DFT results

At the DFT-PBEsol level, MgPd$_{5}$ (space group No. 65) shows a bulk modulus B$_{0}$ of 168 GPa.
At the DFT-HSE06 level, Rb2InBiI6 (space group R3) shows a bulk modulus B$_{0}$ of 11 GPa.
At the DFT-PBEsol level, In6GaP2As5 (space group R3m) shows a bulk modulus B$_{0}$ of 59 GPa.
At the DFT-HSE06 level, La2Ru2GeSi (space group P4mm) shows a bulk modulus B$_{0}$ of 70 GPa.
According to DFT-PBEsol, HgHfO$_{3}$ (space group No. 167) has a bulk modulus B$_{0}$ of 186 GPa.
According to DFT-PBEsol, YHfRuIr (space group I4/mmm) has a bulk modulus B$_{0}$ of 168 GPa.
According to PET-OMAD-S (machine-learned potential), Zr3BC3 (space group P4/mmm) has a bulk modulus B$_{0}$ of 192 GPa.
At the DFT-r2SCAN level, Ti3FeAl4 (space group P4/mmm) shows a bulk modulus B$_{0}$ of 132 GPa.
At the DFT-PBEsol level, Zn$_{2}$SeTe (space group No. 156) shows a bulk modulus B$_{0}$ of 56 GPa.
At the DFT-r2SCAN level, Ga2AlN2P (space group Cm) shows a bulk modulus B$_{0}$ of 148 GPa.
According to PET-MAD-S 1.6 (machine-learned potential), CaRh$_{4}$P$_{3}$ (space group No. 123) has a bulk modulus B$_{0}$ of 146 GPa.
According to PET-OMat-S (machine-learned potential), InAl3As3Sb (space group P3m1) has a bulk modulus B$_{0}$ of 55 GPa.
At the SevenNet-0 (machine-learned potential) level, NiZnSi (space group P42/mmc) shows a bulk modulus B$_{0}$ of 121 GPa.
According to SevenNet-l3i5 (machine-learned potential), PbRe$_{2}$O$_{6}$ (space group No. 162) has a bulk modulus B$_{0}$ of 69 GPa.
At the DFT-PBEsol level, Ca$_{2}$HgO$_{2}$Cl$_{2}$ (space group No. 12) shows a bulk modulus B$_{0}$ of 48 GPa.
According to DFT (LDA), AuRhO$_{2}$ (space group No. 166) has a bulk modulus B$_{0}$ of 207 GPa.
At the HISS level, RbSnInCl6 (space group P312) shows a bulk modulus B$_{0}$ of 14 GPa.
At the DFT-PBEsol level, theta-Al2Cu (space group I4/mcm) shows a bulk modulus B$_{0}$ of 109 GPa. Experiment gives it a bulk modulus of 117 GPa (powder, equation of state fit).
According to DFT-PBEsol, CsLi$_{2}$SeCl (space group No. 107) has a bulk modulus B$_{0}$ of 19 GPa.
According to DFT-PBEsol, KIrSe$_{2}$ (space group No. 166) has a bulk modulus B$_{0}$ of 62 GPa.
According to DFT (LDA), AsSeCl (space group No. 11) has a bulk modulus B$_{0}$ of 34 GPa.
According to DFT-HSE06, TaNb$_{4}$ (space group No. 87) has a bulk modulus B$_{0}$ of 188 GPa.
At the MACE-MPA-0 (machine-learned potential) level, NbVN (space group P31m) shows a bulk modulus B$_{0}$ of 236 GPa.
At the r2SCAN+D3(BJ) level, TiSn$_{3}$S$_{3}$Se$_{5}$ (space group No. 156) shows a bulk modulus B$_{0}$ of 35 GPa.